At the GGA-PBE level, Ti2MoWCN (space group Imm2) (+1.5% isotropic strain within the (001) plane) shows a volume per atom of 12.8 A^3/atom.

According to GGA-PBE, TiWNb3Ru5 (space group Pm) has a ΔH<sub>f</sub> of -0.27 eV atom⁻¹.

According to GGA-PBEsol, MnN (space group P63mc) (remark: doubtful) has a relative energy vs. the sphalerite-type polymorph of 96.45 meV per atom.

At the PBE+D2 level, Al3PAsSb (space group P3m1) (at 2 GPa) shows a directional harmonic mean hole mass ⟨1/m<sub>h</sub>*⟩⁻¹ of 0.252 m_0.

According to GGA-PBE, tungsten disulfide (space group P6<sub>3</sub>/mmc) (+3.6% biaxial strain parallel to (0001)) has a directional harmonic mean hole mass ⟨1/m<sub>h</sub>*⟩⁻¹ of 0.530 m_0. As measured, WS2 (single layer, P63/mmc) has a hole mass of 0.4 m_e (monolayer, film, 110 K, ARPES).

According to GGA-PBEsol, olivine lithium manganese phosphate (uniaxially strained by +1.5% along [001]) (remark: not the ground state) has a longest center-to-vertex distance in the O coordination polyhedron of 1.568 angstrom and a mean transverse strain ε<sub>trans</sub> of -0.347 %.

According to revPBE, Cs<sub>2</sub>Zn<sub>3</sub>N<sub>2</sub>S (space group P6/mmm) has an effective mass of electrons of 0.29 m_0.

At the GGA-PBEsol level, delafossite YCuO<sub>2</sub> (space group R-3m) (uniaxially strained by -0.5% along [0001]) (remark: without LO-TO splitting) shows a maximum zone-center phonon frequency (no LO-TO splitting) of 679 cm^-1.

At the rVV10 level, ReLi2Cl6 (space group R-3) (remark: not the ground state; doubtful) shows an effective mass of electrons of 2.23 m_0.

According to GGA-PBE, BaAlSiH (space group P3m1) (+0.5% biaxial strain parallel to (0001)) (remark: doubtful) has a static dielectric constant of 20.1.

At the RPBE level, strontium zirconium titanium oxide (Sr<sub>2</sub>ZrTiO<sub>6</sub>) (space group P4/mmm) shows a theoretical E<sub>g</sub> of 1.76 eV.

At the GGA-PBEsol level, a sheet of In6TeSSe4 (ΔL/L0 = +3.2% along the in-plane direction orthogonal to a shortest lattice vector, other dimensions clamped) (remark: doubtful) shows an electron affinity χ of 4.43 eV.

At the PET-OMAD-S (machine-learned potential) level, LaAu (space group Cmcm) (+2.25% shear strain between [100] and [001]) (remark: doubtful: it relaxed to a cell whose proportions differ from the given one's by over 8%) shows an E(ε) − E(0) of 0.940 meV per atom and a τ<sub>shear</sub> of 0.494 GPa.

At the GGA-PBE level, spinel magnesium orthosilicate (+5.4% shear deformation between [001] and [110]) (remark: without LO-TO splitting) shows a maximum zone-center phonon frequency (no LO-TO splitting) of 801 cm^-1. In experiments on unstrained Mg2SiO4 (spinel, Fd-3m), the highest zone-centre phonon is 837 cm⁻¹ (powder, micro-Raman).

At the PBE+D3(BJ) level, In2GaAlSb4 (space group P-4m2) shows a ΔH<sub>f</sub> of -0.06 eV atom⁻¹.

According to GGA-PBEsol, FePSe3 (space group R-3) (-1.5% biaxial strain in the (0001) plane, other dimensions held) (remark: doubtful) has a mean density of states in a window of roughly ±0.2 eV centred on E<sub>F</sub> of 0.506 states/eV per atom.

At the GGA-PBEsol level, tantalum niobium carbide (TaNbC<sub>2</sub>) (space group P-6m2) shows a ΔH<sub>f</sub> of -0.45 eV atom⁻¹.

At the r²SCAN level, calcium manganese oxide (Ca<sub>3</sub>Mn<sub>2</sub>O<sub>7</sub>) (space group Cmc2<sub>1</sub>) (uniaxially strained by -1.5% along [001]) shows a magnetization M of 0.50 μ_B/atom.

According to GGA-PBEsol, WMo3Ru12 (space group Pmm2) (-3% uniaxial strain along [001], other dimensions held) has a mean density of states in a window of roughly ±0.4 eV centred on E<sub>F</sub> of 0.917 states/eV per atom and an applied uniaxial stress (σ > 0 for tension) of -18.85 GPa.

According to Buckingham (force field), anatase titanium dioxide (space group I4<sub>1</sub>/amd) (+0.75% biaxial strain parallel to (001)) has an E(ε) − E(0) of 1.674 meV per atom and a ⟨σ<sub>∥</sub>⟩ (tension positive) of 3.125 GPa.

According to GGA-PBE, Sc2AlN3 (space group P-3m1) has a G<sub>VRH</sub> of 144.7 GPa, a VRH-averaged elastic modulus E of 353.6 GPa, an elastic modulus C<sub>11</sub> of 426.2 GPa, an elastic modulus C<sub>12</sub> of 119.7 GPa and an elastic modulus C<sub>13</sub> of 87.38 GPa.

According to HSE, HfZrGe2O8 (space group C222) has a theoretical E<sub>g</sub> of 4.46 eV.

According to GGA-PBEsol, hafnium platinum silicide (HfPtSi) (space group F-43m) (keeping the TiPtSi lattice) has a frequency of the lowest Γ-point optical mode (negative values denote imaginary frequencies) of 221.0 cm^-1, a one-third of the trace of the high-frequency dielectric tensor of 14.54, a static refractive index n(0) averaged over directions of 3.813 and a refractive index difference n<sub>e</sub> − n<sub>o</sub> of 0.000.

At the GGA-PBEsol level, Ga2NP (space group P3m1) shows a ΔH<sub>f</sub> of -0.24 eV atom⁻¹.